{"formula": "Y₂C₂Te", "sg": "C2/m", "xc": "PBEsol, harmonic", "minimum PBEsol ω_opt at Γ (< 0 if imaginary) [cm-1]": 107, "highest zone-centre vibrational frequency in PBEsol neglecting LO–TO splitting [cm-1]": 1502, "lowest cell-doubling zone-boundary phonon frequency from PBEsol (imaginary frequencies given as negative) [cm-1]": 59, "PBEsol minimum phonon frequency ω_min (negative if imaginary, otherwise set to 0) [cm-1]": 0, "ω_max (PBEsol phonons) [cm-1]": 1502, "average phonon frequency (PBEsol) [cm-1]": 303}
{"formula": "Cs₂KSb", "sg": "F4̄3m", "case": "element: K", "xc": "PBEsol, harmonic", "minimum PBEsol ω_opt at Γ (< 0 if imaginary) [cm-1]": 46, "highest zone-centre vibrational frequency in PBEsol neglecting LO–TO splitting [cm-1]": 94, "lowest cell-doubling zone-boundary phonon frequency from PBEsol (imaginary frequencies given as negative) [cm-1]": -2, "ω_max (PBEsol phonons) [cm-1]": 106}
{"formula": "Mg2MnH7", "sg": "Cmcm", "xc": "PBEsol, harmonic", "minimum PBEsol ω_opt at Γ (< 0 if imaginary) [cm-1]": 109, "highest zone-centre vibrational frequency in PBEsol neglecting LO–TO splitting [cm-1]": 2110, "lowest cell-doubling zone-boundary phonon frequency from PBEsol (imaginary frequencies given as negative) [cm-1]": -11, "ω_max (PBEsol phonons) [cm-1]": 2110}
{"formula": "calcium magnesium dicarbonate (CaMg(CO₃)₂)", "sg": "R32", "xc": "PBEsol, harmonic", "minimum PBEsol ω_opt at Γ (< 0 if imaginary) [cm-1]": 102, "highest zone-centre vibrational frequency in PBEsol neglecting LO–TO splitting [cm-1]": 1447, "lowest cell-doubling zone-boundary phonon frequency from PBEsol (imaginary frequencies given as negative) [cm-1]": -14, "PBEsol minimum phonon frequency ω_min (negative if imaginary, otherwise set to 0) [cm-1]": -30, "ω_max (PBEsol phonons) [cm-1]": 1560, "measured": "CaMg(CO3)2 (R-3): highest zone-centre phonon = 1441 cm⁻¹ (295 K, Raman)"}
{"formula": "LuOs2Si2", "sg": "I4/mmm", "xc": "PBEsol, harmonic", "minimum PBEsol ω_opt at Γ (< 0 if imaginary) [cm-1]": 100, "highest zone-centre vibrational frequency in PBEsol neglecting LO–TO splitting [cm-1]": 466, "lowest cell-doubling zone-boundary phonon frequency from PBEsol (imaginary frequencies given as negative) [cm-1]": 68, "PBEsol minimum phonon frequency ω_min (negative if imaginary, otherwise set to 0) [cm-1]": 0, "ω_max (PBEsol phonons) [cm-1]": 467, "average phonon frequency (PBEsol) [cm-1]": 225}
{"formula": "KPdI₃", "sg": "P2/m", "xc": "PBEsol, harmonic", "minimum PBEsol ω_opt at Γ (< 0 if imaginary) [cm-1]": 21, "highest zone-centre vibrational frequency in PBEsol neglecting LO–TO splitting [cm-1]": 224, "lowest cell-doubling zone-boundary phonon frequency from PBEsol (imaginary frequencies given as negative) [cm-1]": 7, "PBEsol minimum phonon frequency ω_min (negative if imaginary, otherwise set to 0) [cm-1]": 0, "ω_max (PBEsol phonons) [cm-1]": 224, "average phonon frequency (PBEsol) [cm-1]": 90}
{"formula": "Na2La2Fe2Cl3", "sg": "P-3m1", "xc": "PBEsol, harmonic", "minimum PBEsol ω_opt at Γ (< 0 if imaginary) [cm-1]": 48, "highest zone-centre vibrational frequency in PBEsol neglecting LO–TO splitting [cm-1]": 267, "lowest cell-doubling zone-boundary phonon frequency from PBEsol (imaginary frequencies given as negative) [cm-1]": 19, "PBEsol minimum phonon frequency ω_min (negative if imaginary, otherwise set to 0) [cm-1]": 0, "ω_max (PBEsol phonons) [cm-1]": 267, "average phonon frequency (PBEsol) [cm-1]": 134}
{"formula": "sodium bisulphate (NaHSO₄)", "sg": "P1", "xc": "PBEsol, harmonic", "minimum PBEsol ω_opt at Γ (< 0 if imaginary) [cm-1]": 75, "highest zone-centre vibrational frequency in PBEsol neglecting LO–TO splitting [cm-1]": 2545, "lowest cell-doubling zone-boundary phonon frequency from PBEsol (imaginary frequencies given as negative) [cm-1]": -28, "PBEsol minimum phonon frequency ω_min (negative if imaginary, otherwise set to 0) [cm-1]": -28, "ω_max (PBEsol phonons) [cm-1]": 2719}